Computed values

NaFeF6 (R-3) was studied in DFT (PBEsol), where its volumetric mass density equals 3.277 g/cm^3, its mean nearest-neighbour distance equals 1.873 Å, its cell parameter a equals 7.176 Å, its lattice parameter c equals 6.573 Å and its mean bond length between the Na site and its 12 nearest neighbours equals 2.702 Å.
Within N12, Mo3Co3Cu (R3m) is found to have a total magnetic moment per atom of 0.26 Bohr magnetons per atom.
Ag₃IrPt₄ (#156) (+1.5% biaxial strain in (0001), no Poisson relaxation) was studied in DFT (PBEsol) (remark: doubtful), where its largest local magnetic moment (spin contribution) equals 0.162 Bohr magnetons.
Within SevenNet-0 (machine-learned potential), Co₂Mg₃Y₄ (#10) (uniaxially strained by +0.75% along [100]) is found to have a volume of 24.0 Å³ per atom.
Within GAM, Bi2TeO6 (Cmce) (-3% biaxial strain in the (100) plane, other dimensions held) is found to have a calculated direct band gap of 1.687 eV.
Tl2Al2Se3S (Pm) was studied in mBEEF (remark: doubtful: it includes the strain energy of another functional's geometry), where its formation energy per atom equals -0.84 eV per atom.
Within DFT (r2SCAN), Al₃Hf₄ (#191) (ε_biax = +4.5% in the (0001) plane) is found to have a volume of 20.2 Å³ per atom.
Hf2Ag5 (I4/mmm) was studied in WC, where its DOS within ~0.2 eV of EF equals 0.351 states/eV per atom.
Within rVV10, Mg3Y4Ag (P4/mmm) (-1% biaxial strain in the (110) plane) is found to have a DOS within ~0.2 eV of EF of 1.127 states/eV per atom.
Within DFT (LDA), MnNi₄Sb₃Y₂ (#115) is found to have a total magnetic moment per atom of 0.35 Bohr magnetons per atom.
Within HISS, Al₆Co₃Ni (#38) is found to have a total magnetic moment per atom of 0.31 Bohr magnetons per atom.
Ba2MnB2O6 (C2/m) (spins alternating (110) planes) was studied in DFT (PBEsol), where its volume equals 12.7 Å³ per atom.
Cd₈RhU₂ (#123) was studied in rVV10, where its DOS within ~0.4 eV of EF equals 1.284 states/eV per atom.
Cl₆Cu₂Mo (#146) was studied in HLE17, where its total magnetic moment per atom equals 0.22 Bohr magnetons per atom.
Al₈Pt₆Si (#148) was studied in DFT (r2SCAN), where its volume equals 15.8 Å³ per atom.
BaCdO2 (P4/nmm) (on the lattice of BaZnO2) was studied in hybrid DFT (HSE06), where its calculated Eg equals 3.08 eV.
KTe₂Ti (#160) was studied in PET-OMat-S (machine-learned potential), where its volume equals 30.5 Å³ per atom.
Br₄Cs₂I₂S (#139) was studied in hybrid DFT (HSE06), where its calculated direct band gap equals 2.261 eV.
Within DFT (r2SCAN), SnSiO4 (R3m) (remark: doubtful: two programs disagree under PBEsol) is found to have a relative energy vs. F-43m ordering of -9.110 meV per atom.
Within DFT (r2SCAN), CuGaHg₂Te₄ (#82) is found to have an elastic stiffness coefficient c44 of 26.95 GPa, a ν (Hill average) of 0.317, a longitudinal sound speed in the polycrystalline material of 3.227 km/s, an aggregate shear-wave velocity VS of 1.669 km/s and a Debye characteristic temperature from elastic data of 176.9 K.
KCO₂H (#63) (ε_biax = +2% in the (100) plane) was studied in hybrid DFT (HSE06), where its cell parameter a equals 5.848 Å, its b equals 7.003 Å, its lattice parameter c equals 7.189 Å, its volumetric mass density equals 1.898 g/cm^3, its mean nearest-neighbour distance equals 1.519 Å and its shortest K nearest-neighbour distance equals 2.863 Å.
Within r2SCAN0, C₂₀H₂₀S₂ (#2) (under 1 GPa) is found to have a calculated Eg of 4.18 eV.
Within rev-vdW-DF2, Se₅Te₃W₄ (#156) is found to have a volume of 22.3 Å³ per atom.
Within DFT (r2SCAN), Pb3Mg2Sn3S8 (Cm) (remark: doubtful: it includes the strain energy of another functional's geometry) is found to have a formation energy per atom of -0.76 eV per atom.
Al₄BaS₈Sr (#21) (ε_biax = -2% in the (100) plane) was studied in SG4, where its volume equals 22.9 Å³ per atom.
Within DFT (PBEsol), Ag₆CsRbTe₄ (#12) is found to have a harmonic mean of the directional hole effective masses of 0.464 m0.
Within MS-PBEl, BaFPRu (#129) is found to have a DOS within ~0.2 eV of EF of 0.251 states/eV per atom.
Ca₂HfO₆Ti (#87) (uniaxially strained by +2.4% along [100]) was studied in hybrid DFT (HSE06), where its volume equals 12.1 Å³ per atom.
Within DFT (PBEsol), NiO₆ScTi₂ (#146) is found to have a volume of 10.4 Å³ per atom.
Within hybrid DFT (HSE06), BaNbO₆PbTi (#139) (under 4.5 GPa) is found to have a DOS within ~0.4 eV of EF of 0.179 states/eV per atom.
Within PET-OMat-S (machine-learned potential), AlFe₂Ta (#123) (remark: without LO-TO splitting) is found to have an ω_max(Γ) of 373 cm⁻¹.
In experiments on GeMgO3 (Pbca), the optical gap is 5.68 eV (polycrystal, 295 K, diffuse reflectance). perovskite GeMgO₃ was studied in r2SCANh, where its calculated Eg equals 4.77 eV.